Computed values

Task: estimate the rVV10 result for W2SSe3 [P-3m1].
Answer: ΔEf -0.31 eV/atom

Task: estimate the GFN1-xTB (tight binding) result for Al4As3Sb [R3m].
Answer: lowest ω_opt(Γ) (< 0 if imaginary) -26.02 cm⁻¹

Task: estimate the r2SCAN result for Cu2InGaO4 [C2/m].
Answer: Hill shear modulus 50.42 GPa, Young's modulus E in the Hill approximation 136.4 GPa, polycrystalline Poisson's ratio ν (Hill average) 0.353, polycrystalline longitudinal elastic wave velocity vl 5.925 km/s and polycrystalline transverse sound velocity 2.827 km/s

Task: estimate the PBEsol result for Co2AgAl [P3m1] (uniaxially strained by +1% along [1-100]).
Answer: magnetic moment 0.78 Bohr magnetons per atom

Task: estimate the GW (G₀W₀@r²SCAN) result for YAgZrS4 [Imma].
Answer: theoretical bandgap 1.52 eV

Q: What does PET-OMat-S (machine-learned potential) give for Al5PAs2Sb2 [Imm2] (remark: without LO-TO splitting)?
A: The highest phonon wavenumber at q = 0 (without LO–TO splitting) is 404 cm⁻¹.

Task: estimate the LAK result for D03-ordered Fe3Al.
Answer: density of states within about 0.2 eV of the Fermi energy 0.868 states/eV per atom, ⟨vF⟩ 3.199 10⁵ m/s, spin polarisation in the vicinity of the Fermi level -66.38 % and largest atomic spin magnetic moment 2.897 μ_B
Experimentally, it has an ordered moment of 2.14 μB (D03, for Fe, the other Fe site, not Fe1).

Q: What does PBEsol give for CuCdAlS3 [Cm]?
A: The conduction-band effective mass is 0.16 m0.

Q: What does PBEsol give for YTlSTe [R3m]?
A: The static dielectric constant κ is 21.2.

Task: estimate the PBEsol result for VMoSi4C6 [P3m1].
Answer: lowest ω_opt(Γ) (< 0 if imaginary) 76.99 cm⁻¹

Q: What does HSE06 give for ScGaAl2N4 [P4mm] (4 GPa)?
A: The theoretical bandgap is 1.87 eV.

Task: estimate the r2SCAN result for Pb2CGe [P3m1].
Answer: ρ_calc 8.300 g cm⁻³, mean nearest-neighbour distance 2.446 angstrom, lattice constant a 4.092 angstrom, length of lattice vector c 20.65 angstrom and Pb-site bond distance averaged over the first neighbor shell 2.473 angstrom

Q: What does r2SCAN give for Ge5SSe4 [C2/m]?
A: The ΔEf is -0.14 eV/atom.

Task: estimate the EAM (force field) result for C16 Zr2Ni [I4/mcm] (+1.5% uniaxial strain along [110]).
Answer: V/N 17.9 Å^3/atom
In the lab, unstrained Zr2Ni (I4/mcm) shows a volume of 18.32 Å³/atom (diffraction).

Q: What does r2SCAN give for LiMgLaPd2 [I-4m2] (uniaxially strained by +0.8% along [100])?
A: The length of lattice vector c is 12.63 angstrom, the ρ_calc is 6.207 g cm⁻³, the mean nearest-neighbour distance is 2.787 angstrom, the smallest first-neighbour distance of lanthanum is 3.155 angstrom, the longest La bond length in the first coordination shell is 3.157 angstrom and the mean transverse strain ε_trans is -0.260 %.

Task: estimate the rVV10 result for PtZrSe3Te [P3m1].
Answer: bulk modulus B 40 GPa

Task: estimate the r2SCAN result for NbCoGa2 [P4/mmm] (-2% uniaxial strain along [100]).
Answer: V/N 13.9 Å^3/atom

Q: What does r2SCAN give for thortveitite-type Co2P2O7?
A: The lowest ω_opt(Γ) (< 0 if imaginary) is 86.04 cm⁻¹.

Q: What does HSE12 give for KNaHgTe2 [I-4m2]?
A: The theoretical bandgap is 1.12 eV.

Task: estimate the rVV10 result for Sn2PdTeS4Se [P1].
Answer: Hill shear modulus 18.95 GPa, Young's modulus E in the Hill approximation 48.54 GPa and polycrystalline Poisson's ratio ν (Hill average) 0.281

Q: What does r²SCAN-L give for NiSn2 [R-3m] (with the lattice vectors of AuSn2) (remark: doubtful)?
A: The ⟨vF⟩ is 7.346 10⁵ m/s.

Q: What does LDA give for LuNiCuZn [R3m]?
A: The theoretical bandgap is 0.00 eV.

Q: What does PBEsol give for RuPt [P4/mmm] (+2.25% shear strain between [100] and [001]) (remark: without LO-TO splitting)?
A: The highest phonon wavenumber at q = 0 (without LO–TO splitting) is 216 cm⁻¹.

Q: What does optB88-vdW give for Na2O [Pnma]?
A: The ΔEf is -1.45 eV/atom.
In the lab, Na2O (Fm-3m) shows a formation enthalpy of -414.22 kJ/mol (298.15 K).